Computed values

Q: What does PBEsol give for AuIn2 (Fm-3m) (+2% uniaxial strain along [110])?
A: The electron-phonon resistivity at 300 K is 7.9 μΩ-cm.
In the lab, unstrained AuIn2 (Fm-3m) shows a resistivity of 6.3 μΩ cm (273 K).

Q: What does r2SCAN give for TiRhCuAl (P4mm)?
A: The DOS near EF (about ±0.2 eV) is 0.658 states/eV per atom, the mean Fermi velocity ⟨vF⟩ is 3.458 10⁵ m/s, the direction-averaged Drude plasma frequency is 4.397 eV, the in-plane Drude plasma frequency is 4.404 eV, the unscreened plasma frequency along c is 4.384 eV and the mean ρ0 × λ over crystal directions is 11.15 10⁻¹⁶ Ω m².

Q: What does PBEsol give for ordered Ta0.75Nb0.25RuSb (P-43m)?
A: The ΔEf is -0.38 eV/atom.

Q: What does PET-MAD-S 1.6 (machine-learned potential) give for Ge2SiC (P-4m2) (-1% axial strain in the [001] direction)?
A: The atomic volume is 16.3 A^3/atom.

Task: estimate the r2SCAN result for zinc-blende Si0.5Ge0.5 (F-43m) ((001) biaxial strain, ε = -2.4%).
Answer: calculated min. direct gap 2.345 eV

Task: estimate the GW (G0W0 from PBE) result for AlBN2 (P-4m2).
Answer: calculated min. direct gap 4.587 eV

Q: What does SevenNet-l3i5 (machine-learned potential) give for VSe (P63/mmc) (on the lattice of NiSe)?
A: The lowest zone-centre optic mode frequency (negative when imaginary) is 118.2 cm-1.

Task: estimate the vdW-DF-cx result for PbFCl-type LaOCl.
Answer: calculated bandgap 3.98 eV

Q: What does PBEsol give for CsLuS2 (R-3m)?
A: The atomic volume is 26.8 A^3/atom.

Q: What does MS2 give for fluorite CdF2 (Fm-3m)?
A: The atomic volume is 13.2 A^3/atom.
When it is measured, the volume is 13.03 Å³/atom (diffraction).

Task: estimate the PBEsol result for CdS (P6_3/mmc).
Answer: atomic volume 19.9 A^3/atom
Experimentally, CdS (F-43m) has a volume of 24.81 Å³/atom (diffraction).

Q: What does PBE give for Ag2In (R-3m)?
A: The mean Fermi velocity ⟨vF⟩ is 11.59 10⁵ m/s, the direction-averaged Drude plasma frequency is 8.652 eV, the in-plane Drude plasma frequency is 8.831 eV, the unscreened plasma frequency along c is 8.283 eV, the mean ρ0 × λ over crystal directions is 8.612 10⁻¹⁶ Ω m² and the (ρλ)_ab is 8.075 10⁻¹⁶ Ω m².

Task: estimate the PBEsol result for 2H-AlN ((0001) biaxial strain, ε = +1%).
Answer: lowest zone-centre optic mode frequency (negative when imaginary) 237.3 cm-1, average κL at room temperature 281.2 W/(m·K), lattice contribution to the thermal conductivity normal to the c axis at room temperature 289.4 W/(m·K), c-axis phonon thermal conductivity κph at room temperature 264.8 W/(m·K) and average lattice thermal conductivity of the isotopically pure crystal at room temperature 281.5 W/(m·K)
When unstrained AlN (P63mc) is measured, the thermal conductivity is 180 W/(m K) (ceramic, sintered). When unstrained AlN (wurtzite, P63mc) is measured, the thermal conductivity is 180 W/(m K) (ceramic).

Task: estimate the PBEsol result for InBN2 (P-4m2) (remark: doubtful).
Answer: static dielectric constant ε0 17.8

Task: estimate the GFN1-xTB (tight binding) result for cubic BAs (F-43m) (+3% biaxial strain in the (001) plane).
Answer: effective mass of electrons 0.39 m₀

Task: estimate the PET-OMAD-S (machine-learned potential) result for wurtzite ZnS (P6_3mc).
Answer: elastic constant C44 29.50 GPa, Poisson's ratio (Voigt–Reuss–Hill average) 0.299, polycrystalline longitudinal elastic wave velocity vl 5.387 km s⁻¹, vt (polycrystal) 2.886 km s⁻¹ and Debye temperature from elastic wave velocities 358.2 K
In experiments on it, the C44 is 28.6 GPa and the Poisson's ratio is 0.31 (single crystal). In experiments on ZnS (F-43m), the longitudinal speed of sound is 5.398 km/s (295 K, Voigt-Reuss-Hill average of measured elastic constants). In experiments on ZnS (phase not stated), the Debye temperature is 336 K (from elastic constants extrapolated to 0 K). In experiments on ZnS (sphalerite, F-43m), the transverse speed of sound is 2.56 km/s.

Task: estimate the PET-OMat-S (machine-learned potential) result for rock-salt SrSe (Fm-3m) ((001) biaxial strain, ε = -2.4%).
Answer: atomic volume 30.1 A^3/atom
Experimentally, unstrained SrSe (Fm-3m) has a volume of 30.23 Å³/atom (diffraction).

Q: What does PBEsol+D3 give for ordered Ga0.5Al0.5P (P3m1) ((0001) biaxial strain, ε = -1%)?
A: The atomic volume is 20.0 A^3/atom.

Task: estimate the PBEsol result for CuAu-ordered Ga0.5Al0.5N.
Answer: elastic constant C33 274.1 GPa, elastic constant C44 162.2 GPa, Poisson's ratio (Voigt–Reuss–Hill average) 0.259, HV (empirical estimate) 16.84 GPa, polycrystalline longitudinal elastic wave velocity vl 8.506 km s⁻¹ and vt (polycrystal) 4.851 km s⁻¹

Task: estimate the r2SCAN result for Ga2AlP2As (I-4m2).
Answer: atomic volume 21.3 A^3/atom

Task: estimate the PBEsol result for MgGeN2 (P3m1) ((0001) biaxial strain, ε = +1.5%).
Answer: Debye temperature from elastic wave velocities 580.7 K

Q: What does PBEsol give for PtTe (P-6m2)?
A: The lowest zone-centre optic mode frequency (negative when imaginary) is 56.79 cm-1.

Task: estimate the RPBE result for HfZrCN (P3m1).
Answer: ΔEf -1.24 eV/atom

Q: What does PBEsol+SOC give for SrHgO2 (R-3m)?
A: The calculated bandgap is 2.34 eV.